DFT results

## ilmenite-type zinc metagermanate (R-3), Co replacing Zn, 25% Co-doped
WC results
net spin moment of the cell: 3 μB
largest spin moment on one atom: 2.513 μB

## rock-salt ScSe (Fm-3m), (110) surface, 3.8 Å film
HISS results
density of states within about 0.2 eV of the Fermi level: 0.628 states/eV per atom

## tetragonal CaMnRuGe2 (calcium manganese ruthenium germanide) (I-4m2)
PET-OMat-S (machine-learned potential) results
energy of formation: -0.4 eV per atom

## tetragonal AgZn2GaS4 (silver zinc gallium sulfide) (I-42m), (1 0 0)-oriented surface, 11.0 Å thick layer
r2SCAN+D4 results
remark: doubtful: it includes the strain energy of another functional's geometry
surface energy: 0.9 J/m²

## PdZnF6 (R-3)
r2SCAN meta-GGA results
lattice constant a: 4.953 Å
lattice constant c: 13.65 Å
experimental value: a = 4.95, c = 13.69 Å (LiSbF6 type)

## tetragonal Ag2CdGeS4 (I-4)
r2SCAN meta-GGA results
energy of formation: -0.4 eV per atom

## hexagonal F27SSr8Zn6 (P-6)
r2SCAN+rVV10 results
calculated widest gap near the Fermi level: 3.806 eV
calculated gap between filled and empty levels: 1.171 eV

## zero-dimensional perovskite tetracesium lead hexabromide (R-3c), Bi replacing Pb, 1 of 4 replaced
r2SCAN meta-GGA results
substitution energy: 2.5 eV

## tetragonal ZrPd14In intermetallic (P4/mmm)
r2SCAN meta-GGA results
lattice constant a: 5.610 Å
lattice constant c: 7.868 Å

## monoclinic Ge3Si5Ti7W (Pm), neutral Ge monovacancy (next to 2 Ge, 2 Si, 7 Ti and 1 W), supercell of 32 atoms
DFT (PBEsol) results
density of states within about 0.4 eV of the Fermi level: 0.727 states/eV per atom

## monoclinic Hg3Se2Te3Zn2 (Cm), (0 1 0)-oriented surface, 4.3 Å thick layer
r2SCAN meta-GGA results
electron affinity: 3.6 eV

## RhTaO4 (P2/c), (001) surface, 10.2 Å film
HSE12s results
calculated smallest direct gap: 2.784 eV

## triclinic Hg2S7SeZn6 (P1), intermediate defect pair
DFT (PBEsol) results
interaction energy of the pair (negative for attraction): 0.072 eV

## tetragonal CdSSe2Zn2 (I-4m2), Bi replacing Se, 1 of 10 replaced
MACE-MPA-0+D3(BJ) (machine-learned potential) results
substitution energy: 2.4 eV

## tetragonal magnesium aluminate (MgAl2O4) (I4_1/amd), Se replacing Al, 1 of 8 replaced
TASK results
remark: doubtful
calculated widest gap near the Fermi level: 1.302 eV

## fergusonite lanthanum niobate (C2/c), S replacing O (site 2 of 2), 1 of 16 replaced
DFT (PBEsol) results
lattice constant a: 7.643 Å
lattice constant b: 11.74 Å
lattice constant c: 5.425 Å
mean distance from the doped site to its nearest neighbour: 2.347 Å
change in volume per atom: 4.492 %

## AgCu4 (C2/m)
MS1 results
density of states within about 0.2 eV of the Fermi level: 0.293 states/eV per atom

## ScPd14Zn (P4/mmm), neutral Zn-on-Pd antisite (site 3 of 5), 32-atom cell
DFT (PBEsol) results
density of states within about 0.4 eV of the Fermi level: 1.044 states/eV per atom

## monoclinic Sr4Ca3Au2 intermetallic (C2/m)
r2SCAN meta-GGA results
density of states within about 0.2 eV of the Fermi level: 0.905 states/eV per atom

## orthorhombic ScNb2B4 (scandium niobium boride) (Immm)
DFT (PBEsol) results
remark: without LO-TO splitting
top optical phonon: 746 cm⁻¹

## tetragonal TiTaSb (titanium tantalum antimonide) (I4/mmm), (0 0 1)-oriented surface, 21.4 Å thick layer
DFT (PBEsol) results
surface energy: 0.9 J/m²

## tetragonal Ge2NbSi2W (P4mm), neutral Si monovacancy (next to 1 Ge, 1 Nb, 4 Si and 4 W), relative to the pure elements, supercell of 24 atoms
PET-MAD-S 1.6 (machine-learned potential) results
defect formation energy: 2.4 eV

## Nb2Mo2S5Se3 (P1), Te substituting for Se (site 1 of 3), 1 in 6
r2SCAN+D3(BJ) results
density of states within about 0.4 eV of the Fermi level: 0.544 states/eV per atom

## orthorhombic RbHg2InTe4 (rubidium mercury indium telluride) (I222), neutral antisite Hg on the In sublattice, relative to the pure elements, supercell of 32 atoms
SevenNet-l3i5 (machine-learned potential) results
defect formation energy: 0.9 eV

## orthorhombic AsBa2BiHg (Cmc2_1), (1 0 0)-oriented surface, 9.5 Å thick layer
HSE12 results
ionization potential: 3.6 eV

## orthorhombic La2Pt4SnSi3 (lanthanum platinum tin silicide) (C222), Ge replacing Si (5-fold site), 1 of 9 replaced
DFT (PBEsol) results
density of states within about 0.4 eV of the Fermi level: 0.507 states/eV per atom

## 4H-silicon carbide (P6_3mc)
DFT (PBEsol) results
volume: 10 Å³ per atom
experimental value: SiC (R3m): volume 10.33 Å³/atom (diffraction)

## Zr2TiSn2Se10 (P3m1), neutral Zr-on-Sn antisite (site 1 of 2), 45-atom cell
r2SCAN meta-GGA results
calculated gap between filled and empty levels: 0.109 eV

## Ca2LaPt2 (I4/mmm)
HSE06 hybrid DFT results
calculated band gap: 0.0 eV

## tetragonal BaPd4Ge4 (barium palladium germanide) (I4/m)
MACE-MPA-0 (machine-learned potential) results
remark: without LO-TO splitting
top optical phonon: 202 cm⁻¹

## Ga8Al3 (C2/m), neutral Al vacancy (next to 1 Al and 11 Ga), 44-atom cell
r2SCAN meta-GGA results
density of states within about 0.4 eV of the Fermi level: 0.356 states/eV per atom

## orthorhombic TaNbNi intermetallic (Fmmm), Pd replacing Ni, 1 of 12 replaced
r2SCAN meta-GGA results
lattice constant a: 4.870 Å
lattice constant b: 8.705 Å
lattice constant c: 8.874 Å
mean distance from the doped site to its 10 nearest neighbours: 2.657 Å
change in volume per atom: 1.000 %